DFT results

| Formula | Symmetry | System | Theory | Remark | Result | observed |
|---|---|---|---|---|---|---|
| AgMo3 | P4/mmm | - | DFT (PBEsol) | doubtful | average DOS within approximately ±0.2 eV of the Fermi level 0.926 states/eV per atom | - |
| trigonal InN$_{2}$Sc | P3m1 | on the lattice of InAlN2 | HSE03 | - | computed band gap E$_{g}$ 2.75 eV | - |
| MgZnSSe | Pmm2 | - | DFT (PBEsol) | - | orientationally averaged effective hole mass (harmonic average) 0.426 m_0; G$_{H}$ 21.70 GPa; Young's modulus E in the Hill approximation 58.26 GPa; ν$_{H}$ 0.343; polycrystalline longitudinal sound velocity 4.935 km/s | - |
| β-Sn | - | +1.6% biaxial strain in the (001) plane | r2SCAN meta-GGA | - | average DOS within approximately ±0.2 eV of the Fermi level 0.453 states/eV per atom; average band velocity magnitude at E$_{F}$ 13.39 10⁵ m/s; Drude plasma energy ħω_p averaged over directions 9.016 eV; ω$_{p}$ (basal plane) 9.288 eV; intraband plasma frequency ω$_{p}$ (E ∥ c) 8.445 eV; direction-averaged ρλ 8.740 10⁻¹⁶ Ω m² | - |
| AlP | F-43m | on the lattice of AlAs | GW (G0W0 from PBE) | - | computed minimum direct band gap 3.200 eV | unstrained AlP (F-43m): smallest direct gap = 3.56 eV (300 K) |
| TiGa2 | P6/mmm | - | DFT (PBEsol) | - | average DOS within approximately ±0.2 eV of the Fermi level 0.884 states/eV per atom; average band velocity magnitude at E$_{F}$ 2.711 10⁵ m/s; highest spin moment of any atom 0.213 μ_B | - |
| β-LiAl | Fd-3m | +2% uniaxial strain along [110] | DFT (PBEsol) | - | average DOS within approximately ±0.2 eV of the Fermi level 0.173 states/eV per atom; average band velocity magnitude at E$_{F}$ 5.749 10⁵ m/s; Drude plasma energy ħω_p averaged over directions 3.128 eV; direction-averaged ρλ 32.59 10⁻¹⁶ Ω m²; strain energy per atom 1.288 meV/atom; uniaxial stress (tension positive) 1.415 GPa | - |
| rhombohedral C$_{2}$MoNbTa | R3m | on the lattice of TaVMoC2 | DFT (PBEsol) | - | phonon-limited in-plane resistivity ρ$_{ab}$ at 300 K 18.41 micro-ohm cm; phonon resistivity ρ$_{ph}$ parallel to c at T = 300 K 12.56 micro-ohm cm; λ$_{e}$-ph 0.585; 300 K electron mean free path 5.604 nm | - |
| cubic TcTi | Pm$\bar{3}$m | - | DFT-LDA | - | volume 14.1 Å³/atom | volume = 15.04 Å³/atom (diffraction) |
| tetragonal Al$_{2}$CuTi | P4/mmm | - | PET-MAD-S 1.6 (machine-learned potential) | - | heat of formation -0.36 eV per atom | - |
| L12 GeNi$_{3}$ | - | - | DFT (PBEsol) | - | volume 11.0 Å³/atom | - |
| TaTiMoP3 | P3m1 | - | DFT (PBEsol) | doubtful | phonon-limited in-plane resistivity ρ$_{ab}$ at 300 K 79.86 micro-ohm cm; phonon resistivity ρ$_{ph}$ parallel to c at T = 300 K 46.02 micro-ohm cm; λ$_{e}$-ph 0.279; 300 K electron mean free path 5.761 nm | - |
| rocksalt BaO | - | - | r2SCAN meta-GGA | - | computed band gap E$_{g}$ 2.27 eV | band gap = 4.0 eV (rocksalt) |
| NiAs-type PtSn | P6$_{3}$/mmc | -1.2% biaxial strain in the (0001) plane | DFT (PBEsol) | - | (ρλ)_ab 8.499 10⁻¹⁶ Ω m²; product of resistivity and electron mean free path along the c direction 15.93 10⁻¹⁶ Ω m²; strain energy per atom 4.858 meV/atom; mean in-plane stress σ$_{∥}$ (positive = tensile) -3.365 GPa | - |
| cubic BSc$_{3}$Sn | Pm$\bar{3}$m | - | DFT (PBEsol) | - | bulk modulus 89 GPa | - |
| L12 Ag$_{3}$In | - | at 7.5 GPa | DFT (PBEsol) | - | average band velocity magnitude at E$_{F}$ 12.77 10⁵ m/s; G$_{H}$ 36.69 GPa; Young's modulus E in the Hill approximation 101.6 GPa; C11 167.4 GPa; C12 135.1 GPa; C44 63.02 GPa | Ag3In (alloy, P63/mmc) at ambient pressure: Young's modulus = 82.3 GPa (303 K, nanoindentation) |